1. Pd3PtAg4 [C222]: HISS atomic volume 16.2 Å^3/atom
2. ordered Ba0.75Sr0.25 [I4/mmm]: LDA atomic volume 52.7 Å^3/atom
3. ordered Hg0.75Zn0.25S0.25Te0.75 [R3m], +2.4% biaxial strain in the (11-20) plane: HISS atomic volume 31.4 Å^3/atom
4. ordered Sc0.25In0.25Al0.5N [R-3m]: SOGGA atomic volume 10.0 Å^3/atom
5. ordered In0.25Ga0.5Al0.25As [Pmm2]: CAM-B3LYP atomic volume 24.0 Å^3/atom
6. MnAlPb [Pnma]: HSEsol atomic volume 21.0 Å^3/atom
7. BaHfSb2 [R-3m]: LDA atomic volume 30.0 Å^3/atom
8. Cs2SrCdCl6 [Fm-3m], +1.6% biaxial strain in the (110) plane: PBEsol atomic volume 32.0 Å^3/atom
9. Al3InP2As2 [Pmm2]: GFN1-xTB (tight binding) atomic volume 22.6 Å^3/atom
10. In3Ga4NAs6 [Cm]: r2SCAN atomic volume 23.0 Å^3/atom
11. wurtzite ZnO: PBEsol atomic volume 11.8 Å^3/atom [experimental value: volume = 11.90 Å³/atom (293 K, diffraction)]
12. ordered In0.25Ga0.75As0.5Sb0.25P0.25 [Pm]: PBEsol atomic volume 24.8 Å^3/atom
13. In4RhCu [I422]: r2SCAN atomic volume 19.5 Å^3/atom
14. Nb2CSe2 [R-3m]: SCAN+rVV10 atomic volume 17.5 Å^3/atom
15. orthorhombic Cu2ZnSiS4, +1.5% uniaxial strain along [001]: AM05 atomic volume 17.8 Å^3/atom [experimental value: unstrained Cu2ZnSiS4 (Pmn21): volume = 18.26 Å³/atom (296 K, diffraction)]
16. TaNb2Mo3Al2 [C2]: r2SCAN atomic volume 16.2 Å^3/atom
17. ordered Mg0.25Zn0.75S [P-43m]: r2SCAN atomic volume 20.3 Å^3/atom
18. TiTaWMo [Cmm2]: AM05 atomic volume 15.9 Å^3/atom
19. Pd2B [Pnnm], -3.6% biaxial strain in the (100) plane: PBEsol atomic volume 12.1 Å^3/atom [experimental value: unstrained Pd2B (Pnnm): volume = 12.47 Å³/atom (diffraction)]
20. Ti2W3 [R-3m], +3% biaxial strain in the (0001) plane: PBEsol atomic volume 16.1 Å^3/atom
21. Si3Ge [Fm-3m]: r2SCAN atomic volume 15.5 Å^3/atom
22. CoNiB2 [Amm2]: r2SCAN atomic volume 7.8 Å^3/atom
23. Cs2LiSb [F-43m]: r2SCAN atomic volume 39.2 Å^3/atom
24. Ag2ZnGeSe4 [I-42m]: r2SCAN atomic volume 24.8 Å^3/atom
25. 4H-Ag, +2.4% uniaxial strain along [11-20]: r2SCAN+D3(BJ) atomic volume 17.0 Å^3/atom [experimental value: unstrained Ag (P63/mmc): volume = 18.04 Å³/atom (diffraction)]
26. Ga2SiS [I-42d]: r2SCAN atomic volume 21.5 Å^3/atom
27. α-Ti [P63/mmc], +0.5% uniaxial strain along [11-20]: GFN1-xTB (tight binding) atomic volume 18.3 Å^3/atom [experimental value: unstrained Ti (P63/mmc): volume = 17.64 Å³/atom (diffraction)]
28. LuTaN2 [P63/mmc]: r2SCAN atomic volume 11.5 Å^3/atom
29. LiSnP [R-3m]: r2SCAN atomic volume 20.6 Å^3/atom
30. AsP3Te6 [Cm]: HSE06+D3(BJ) atomic volume 25.0 Å^3/atom
31. Ge3Pb3C2 [Cm]: BLYP (remark: doubtful: it relaxed to a cell whose proportions differ from the given one's by over 8%) atomic volume 26.5 Å^3/atom
32. Sr2Au2ZnSi5 [Amm2], +0.5% uniaxial strain along [100]: mBEEF atomic volume 19.6 Å^3/atom